First-principles data

MS2 gives cubic perovskite KMgF₃ an enthalpy of formation of -3.29 eV per atom. r2SCAN+D3 predicts that rocksalt NaI has an enthalpy of formation of -1.50 eV per atom. Experiment gives it a formation enthalpy of -288.22 kJ/mol (298 K). rev-vdW-DF2 gives Cs2CdGe3Se8 [P212121] an enthalpy of formation of -0.62 eV per atom. PBE0 predicts that rocksalt ThN has an enthalpy of formation of -1.65 eV per atom. As measured, it has a formation enthalpy of -379 kJ/mol (298.15 K, derived from the decomposition pressure of Th3N4). HSE06 hybrid DFT gives T1-Mo₅Si₃ an enthalpy of formation of -0.41 eV per atom. Experiment gives it a formation enthalpy of -67 kcal/mol, or -0.363 eV/atom (T1 tetragonal). r2SCAN-L gives TaCl₃ [C2/m, no. 12] an enthalpy of formation of -1.38 eV per atom. When TaCl3 (phase not stated) is measured, the formation enthalpy is -130.5 kcal/mol (298 K). BLYP predicts that layered LiVO₂ has an enthalpy of formation of -2.38 eV per atom. r2SCAN meta-GGA predicts that CaGa2O4 [Pna21] has an enthalpy of formation of -2.46 eV per atom. DFT (PBE) gives GaNb4S8 [F-43m] an enthalpy of formation of -1.03 eV per atom. revPBE+D3 gives Cu₂Sb [P4/nmm, no. 129] an enthalpy of formation of 0.02 eV per atom. Experiment gives Cu2Sb (P4/nmm) a formation enthalpy of -2.74 kcal/mol (298 K). vdW-DF2 gives chalcopyrite TlCuSe₂ an enthalpy of formation of -0.24 eV per atom. As measured, it has a formation enthalpy of -97.91 kJ/mol (298 K, EMF). AM05 predicts that HfAg [P4/nmm] has an enthalpy of formation of -0.15 eV per atom. vdW-DF2 gives K₃B₆O₁₀Br [R3m, no. 160] an enthalpy of formation of -2.55 eV per atom. HSE06+D3 gives perovskite LaRhO₃ an enthalpy of formation of -2.36 eV per atom. r2SCANh gives CdCl2-type FeCl₂ an enthalpy of formation of -1.29 eV per atom. In the lab, it shows a formation enthalpy of -341.8 kJ/mol, or -1.181 eV/atom (lawrencite, 298 K). HSE06 hybrid DFT gives Tl₃TaS₄ [I-43m, no. 217] an enthalpy of formation of -0.75 eV per atom. PBE0 predicts that IrSe₂ [Pnma, no. 62] has an enthalpy of formation of -0.51 eV per atom. DFT (PBE) gives YNi₂B₂C [I4/mmm, no. 139] an enthalpy of formation of -0.52 eV per atom. PBE0 gives trigonal Cs₃Bi₂Br₉ an enthalpy of formation of -1.37 eV per atom. HSE06 hybrid DFT predicts that α-MnSO₄ has an enthalpy of formation of -1.72 eV per atom. Experimentally, it has a formation enthalpy of -254.6 kcal/mol (298 K, evaluated from literature data). RPBE predicts that CaSnSiO₅ [C2/c, no. 15] has an enthalpy of formation of -2.31 eV per atom. MACE-MPA-0 (a learned potential that was trained on PBE), at its own relaxed structure and not DFT's predicts that BeAl6O10 [P21/c] has an enthalpy of formation of -2.94 eV per atom. When BeAl6O10 (phase not stated) is measured, the formation enthalpy is -1344.9 kcal/mol (298 K). r2SCAN+D3 gives dolerophanite (Cu₂O(SO₄)) an enthalpy of formation of -1.09 eV per atom. When it is measured, the formation enthalpy is -223.8 kcal/mol, or -1.213 eV/atom (single crystal, 298 K). r2SCAN+rVV10 predicts that monticellite (CaMgSiO₄) has an enthalpy of formation of -3.26 eV per atom. When it is measured, the formation enthalpy is -2250 kJ/mol, or -3.3314 eV/atom (monticellite, 298 K).